W3MoSe8 (Pmm2, #25)
functional: r2SCAN meta-GGA
theoretical energy gap: 0.93 eV

Hf4Sn2SiGeO16 (P-4m2, #115), uniaxial strain ε = -2% along [100]
functional: PET-OMAD-S (machine-learned potential)
remark: doubtful: the cells may differ in a second way, such as a distortion that only some of them made, so their differences needn't come from the stated change
V/N: 11.9 Å³ per atom

Li4CoCuIn2 (R3m), +1.5% biaxial strain in the (11-20) plane, other dimensions held
functional: DFT (PBEsol)
DOS within ~0.2 eV of EF: 0.552 states/eV per atom
spin polarization around the Fermi energy: -22.79 %
max. atomic spin moment ms: 0.452 μB
elastic strain energy: 2.858 meV atom⁻¹
mean in-plane stress (negative in compression): 1.993 GPa

Mn3Al (I4/mmm, #139), at the lattice parameters of Mn3Ga
functional: DFT (PBEsol)
DOS within ~0.2 eV of EF: 0.977 states/eV per atom
average vF: 2.581 10⁵ m/s
spin polarization around the Fermi energy: -46.25 %
max. atomic spin moment ms: 2.385 μB

TaZrSe4 (P-3m1, #164)
functional: DFT-LDA
remark: doubtful: it includes the strain energy of another functional's geometry
E_form: -0.98 eV atom⁻¹

tetragonal PbTiO3 (P4mm, #99)
functional: DFT (PBE)
E_form: -2.31 eV atom⁻¹
experiment: formation enthalpy -1198.7 kJ/mol (macedonite, 298.15 K)

LaYAl2O6 (R32), +2.4% uniaxial strain along [0001], other dimensions held
functional: DFT (PBEsol)
average nearest-neighbor distance: 1.998 Å
minimum distance from La to its nearest neighbors: 2.394 Å
distance from lanthanum to the furthest atom in its first coordination sphere: 2.394 Å

chalcopyrite CuGaSe2 (I-42d), at 6 GPa
functional: DFT (PBEsol)
lattice parameter a: 5.445 Å
unit-cell edge length c: 10.82 Å
calculated density: 6.032 g cm⁻³
average nearest-neighbor distance: 2.339 Å
minimum distance from Ga to its nearest neighbors: 2.380 Å
distance from gallium to the furthest atom in its first coordination sphere: 2.380 Å
experiment: CuGaSe2 (chalcopyrite, I-42d) at ambient pressure: density 5.56 g/cm³; CuGaSe2 (I-42d) at ambient pressure: a = 5.612 Å

HgZn3Se2Te2 (Pmm2, #25), (001)-plane biaxial strain: +1%, cell clamped out of plane
functional: PET-OMat-S (machine-learned potential)
elastic strain energy: 1.691 meV atom⁻¹
mean in-plane stress (negative in compression): 0.940 GPa

Cd3In2GeO8 (Cm, #8)
functional: DFT (PBEsol)
remark: doubtful: the gap is so narrow that the bands may be inverted
direction-averaged hole mass mh (harmonic mean): 3.949 m₀

CdZn3S4 (P3m1, #156), uniaxial strain ε = +1.2% along [1-100]
functional: DFT (PBE)
theoretical energy gap: 1.63 eV
experiment: Cd0.25Zn0.75S (alloy, P63mc): band gap 3.2 eV (film, optical absorption)

BiTe (R-3m, #166), +0.5% biaxial strain parallel to (0001)
functional: MACE-MPA-0 (machine-learned potential)
remark: doubtful: it relaxed to a cell whose proportions differ from the given one's by over 8%
elastic strain energy: 0.044 meV atom⁻¹
mean in-plane stress (negative in compression): 0.042 GPa

WRuSi (P-62m)
functional: PET-OMat-S (machine-learned potential)
wavenumber of the lowest-lying optical phonon at the Brillouin zone centre (negative if imaginary): 88.66 cm-1

galena (PbS) (Fm-3m, #225)
functional: vdW-DF2
total energy with respect to the Cmcm structure: -72.28 meV atom⁻¹

zinc-blende GaBi, uniaxial strain ε = -1.6% along [001]
functional: MS2
remark: doubtful: the k-mesh, or the interpolation on it, may be too coarse
DOS within ~0.2 eV of EF: 0.099 states/eV per atom

Hf2P3I3 (Pm, #6)
functional: DFT-LDA
DOS within ~0.2 eV of EF: 0.190 states/eV per atom

Ba3Mg2Bi3 (P-4m2, #115)
functional: PET-OMAD-S (machine-learned potential)
remark: without LO-TO splitting
ω_max(Γ): 201 cm-1

L10 PtZn
functional: DFT (PBE)
E_form: -0.55 eV atom⁻¹

GdTl9Se2Te4 (I4/m, #87)
functional: PBE+U
total magnetic moment per atom: 0.44 Bohr magnetons per atom

K2Mn2Sb2O7 (P-3m1)
functional: PBE+U
E_form: -1.84 eV atom⁻¹

C15 RbBi2
functional: DFT (PBEsol)
E_form: -0.31 eV atom⁻¹

CdSeO4 (Cmcm), +2.25% uniaxial strain along [100]
functional: DFT (PBE)
electron effective mass m*: 0.36 m₀

KLaIrO4 (I4mm)
functional: DFT (PBE)
DOS within ~0.2 eV of EF: 0.548 states/eV per atom

BaCaTi2O6 (P4mm, #99)
functional: MS2
theoretical minimum vertical band gap: 2.785 eV